Calculated properties

We ran PBEsol on PuIr2Si2 [P4/nmm] (uniaxial [110] strain of +0.75%) (remark: not the ground state) and found that its theoretical band gap is 0.00 eV.

When SnPTe3 [P-1] is calculated with PET-OMAD-S (machine-learned potential), the incompressibility is 26 GPa.

When In2CuSb [Amm2] is calculated with r2SCAN (remark: doubtful: it includes the strain energy of another functional's geometry), the ΔHf is 0.02 eV atom⁻¹.

We ran vdW-DF on La4PtSe3 [Cmmm] (uniaxial [010] strain of +0.5%) and found that its average DOS within approximately ±0.2 eV of the Fermi level is 0.734 states/eV per atom.

When GaSbSe3 [Cc] is calculated with HSEsol, the theoretical minimum direct band gap is 1.354 eV.

When selenium trioxide (SeO3) [Cmcm] is calculated with HSE06+D3, the theoretical band gap is 4.27 eV.

In the lab, unstrained InN (P63mc) shows a volume of 15.39 Å³/atom (diffraction). We ran PBEsol on indium(III) nitride (InN) (+0.75% biaxial strain parallel to (0001)) and found that its cell volume per atom is 15.6 Å3/atom.

When Hf2Nb3WN6 [Amm2] is calculated with MS-B86bl, the average DOS within approximately ±0.4 eV of the Fermi level is 0.303 states/eV per atom.

When CoNiPt2 [P-6m2] is calculated with r2SCAN, the net magnetic moment μ is 0.88 μB/atom.

We ran PBEsol on Mo3NbCN3 [Amm2] (constrained to the Zr3NbCN3 lattice) and found that its average DOS within approximately ±0.2 eV of the Fermi level is 0.683 states/eV per atom.

When TiMo3SSe7 [Cm] (at 1 gigapascals) is calculated with rev-vdW-DF2, the average DOS within approximately ±0.4 eV of the Fermi level is 0.378 states/eV per atom.

We ran PBEsol+D3 on NaBrF2 [R-3m] (at 10 gigapascals) (remark: doubtful) and found that its hole effective mass (harmonic mean over directions) is 0.832 m_0.

When B4N3P [Amm2] is calculated with PET-OMat-S (machine-learned potential), the cell volume per atom is 7.4 Å3/atom.

We ran PBEsol on TiCoPtAl [Pmma] (+1.5% uniaxial strain along [010], other dimensions held) and found that its average DOS within approximately ±0.2 eV of the Fermi level is 0.697 states/eV per atom, its energy difference ΔE with respect to the unstrained lattice is 2.257 meV atom⁻¹ and its uniaxial tensile stress (negative in compression) is 3.582 GPa.

We ran PBEsol on Fe3PtNi2 [Cmmm] (under +1.2% shear between [001] and [100]) and found that its average DOS within approximately ±0.2 eV of the Fermi level is 0.625 states/eV per atom, its spin polarization near EF is -39.35 %, its maximum site-projected spin moment is 2.696 μ_B, its energy difference ΔE with respect to the unstrained lattice is 0.741 meV atom⁻¹ and its shearing stress (τ) is 1.683 GPa.

When ZnFe2CrO6 [R3] is calculated with vdW-DF-cx, the theoretical band gap is 0.00 eV.

When MoCu3Se4 [P-43m] is calculated with HSE06, the theoretical band gap is 0.00 eV.

When LaGe3 [P63/mmc] is calculated with PBEsol+SOC (remark: doubtful), the average DOS within approximately ±0.2 eV of the Fermi level is 0.370 states/eV per atom.

Measurements on unstrained NbNi3 (I4/mmm) find a volume of 12.14 Å³/atom (diffraction). We ran r2SCAN on D022 NbNi3 (+1.5% biaxial strain parallel to (001)) and found that its cell volume per atom is 12.2 Å3/atom.

We ran PBEsol on Sn6SSeTe4 [Cm] and found that its cell volume per atom is 29.1 Å3/atom.

We ran r2SCAN+rVV10 on ordered Sn0.3Ge0.7 [I-4m2] (remark: doubtful: it includes the strain energy of another functional's geometry) and found that its ΔHf is 0.07 eV atom⁻¹.

When Pb5CdSeTe5 [P3m1] (-2.4% biaxial strain parallel to (0001)) is calculated with PBEsol, the cell volume per atom is 30.7 Å3/atom.

We ran rVV10 on C14H16Cu2N8S4 [P-1] (at 1 gigapascals) and found that its net magnetic moment μ is 0.05 μB/atom.

We ran r2SCANh on Mg4ZnSeTe4 [I-4m2] (constrained to the Cd4ZnSeTe4 lattice) and found that its theoretical minimum direct band gap is 2.846 eV.